Simulation summary

As measured, NbCo2 (Fd-3m) has a formation enthalpy of -13.7 kcal/mol (298 K). AM05 predicts that C15 NbCo2 [Fd-3m] (remark: doubtful: it includes the strain energy of another functional's geometry) has a formation enthalpy of -0.20 eV/atom.

HSEsol predicts that Ba8PbGeP2 [P4/mmm] (superlattice period 1 + 1) has a volume of 40.4 Å³ per atom.

DFT-HSE06 gives Li2Nb2FeRuPb2 [P-4m2] (superlattice period 1 + 1) a crystallographic density Dx of 10.43 g/cm³, a mean nearest-neighbour distance of 2.692 Å, an a-axis lattice constant of 4.420 Å, a c-axis lattice parameter of 6.282 Å, an avg. distance from Ru to its 8 NNs of 2.738 Å and an avg. distance from Fe to its 8 NNs of 2.685 Å.

r²SCAN+D4 gives chalcopyrite MgSiP2 [I-42d] a formation enthalpy of -0.53 eV/atom.

DFT-HSE06 predicts that La2FeRuAl6 intermetallic [P4/mmm] (superlattice period 2 + 2) has a computed band gap Eg of 0.00 eV.

DFT-r2SCAN gives CaCoAuSiGe [P-4m2] (superlattice period 2 + 2) (remark: doubtful) a volume of 17.7 Å³ per atom.

Measurements on TiSi (Pnma) find a band gap of 0 eV (metallic, no gap). MS-B86bl gives FeB-type titanium monosilicide [Pnma] a computed band gap Eg of 0.00 eV.

r²SCAN+D3(BJ) gives BaAuSi (barium gold silicide) [P-6m2] a density of states within about 0.4 eV of the Fermi energy of 0.655 states/eV per atom.

DFT (LDA) gives Ti4Fe3Ir intermetallic [P4/mmm] a net spin moment of 0.03 μ_B/atom.

SevenNet-l3i5 (machine-learned potential) predicts that Ni2AlSi2 (nickel aluminum silicide) [P-3m1] has a bulk modulus of 155 GPa.

DFT-r2SCAN gives ordered Hf0.5Zr0.5WSi [Fmm2] a density of states within about 0.4 eV of the Fermi energy of 0.633 states/eV per atom.

DFT-PBEsol predicts that Ga2AsP [Pmc21] (1 + 1 superlattice) has an effective mass of electrons of 0.15 m_0.

OFR2 gives CoNi3Al2 intermetallic [Cm] a net spin moment of 0.22 μ_B/atom.

PET-MAD-S 1.6 (machine-learned potential) predicts that CsKAgF5 [Pmmm] (1 + 1 superlattice) has a bulk modulus of 22 GPa.

DFT-PBEsol predicts that chalcopyrite zinc silicon arsenide has a volume of 21.4 Å³ per atom.

DFT-PBEsol gives ordered Na0.5Li0.5ScS2 [P3m1] (superlattice period 1 + 1) an effective mass of electrons of 0.70 m_0.

In the lab, ZnSnAs2 (I-42d) shows a volume of 25.04 Å³/atom (diffraction). DFT-PBEsol gives chalcopyrite ZnSnAs2 [I-42d] a volume of 25.1 Å³ per atom.

PET-OMAD-S (machine-learned potential) predicts that MgZn3Hg2S2Se4 [Cm] has a formation enthalpy of -0.63 eV/atom.

DFT-r2SCAN gives LaNiSnN (lanthanum nickel tin nitride) [P4/nmm] a formation enthalpy of -0.75 eV/atom.

PBEsol+SOC predicts that FeRuNi2Au4 intermetallic [P4mm] (superlattice period 1 + 1) has a net spin moment of 0.44 μ_B/atom.

PET-OMAD-S (machine-learned potential) predicts that ordered Ba0.5Sr0.5Ag2Pd [C2/m] (superlattice period 2 + 2) has a formation enthalpy of -0.25 eV/atom.

DFT-r2SCAN gives BaTiO3 (BTO) [Amm2] (remark: doubtful) a direction-averaged hole mass mh (harmonic mean) of 1.255 m_0.

PET-MAD-S 1.6 (machine-learned potential) gives NbSiC2 [Pmc21] a Voigt–Reuss–Hill shear modulus of 94.24 GPa, a Hill-averaged Young's modulus of 245.1 GPa, a highest Γ-point phonon frequency of the simulation cell of 879.6 cm⁻¹, a Poisson's ratio (Voigt–Reuss–Hill average) of 0.301, a vL (polycrystal) of 8.047 km s⁻¹ and a shear sound speed (polycrystalline) of 4.297 km s⁻¹.

DFT-PBEsol gives TiNbPt2Si2 [P21/c] (2 + 2 superlattice) a formation enthalpy of -0.98 eV/atom.

MACE-MPA-0 (machine-learned potential) gives Sr3Ca3Sn2O (strontium calcium tin oxide) [P3m1] (superlattice period 1 + 1) a Voigt–Reuss–Hill shear modulus of 20.27 GPa, a Hill-averaged Young's modulus of 50.17 GPa, a highest Γ-point phonon frequency of the simulation cell of 246.6 cm⁻¹, a Poisson's ratio (Voigt–Reuss–Hill average) of 0.237, a vL (polycrystal) of 3.839 km s⁻¹ and a shear sound speed (polycrystalline) of 2.252 km s⁻¹.

DFT-r2SCAN predicts that Y6PdPtZn4 intermetallic [Pmmm] (superlattice period 2 + 2) has a formation enthalpy of -0.66 eV/atom.

r²SCAN+rVV10 gives ScHfN2 [P4/mmm] (remark: doubtful: it includes the strain energy of another functional's geometry) a formation enthalpy of -2.26 eV/atom.

DFT-r2SCAN gives TiCo2Al2 intermetallic [R3m] a net spin moment of 0.38 μ_B/atom.

rVV10 predicts that Lu2H2ClI3 [P3m1] has a volume of 24.0 Å³ per atom.

N12 predicts that Lu2MnNi2 [Immm] has a volume of 16.9 Å³ per atom.

PBEsol+SOC gives InB2 (indium boride) [P6/mmm] a density of states within about 0.4 eV of the Fermi energy of 0.266 states/eV per atom.

RPA@r²SCAN predicts that Mn3Ni intermetallic [P-6m2] (remark: doubtful: it includes the strain energy of another functional's geometry) has a formation enthalpy of 0.06 eV/atom.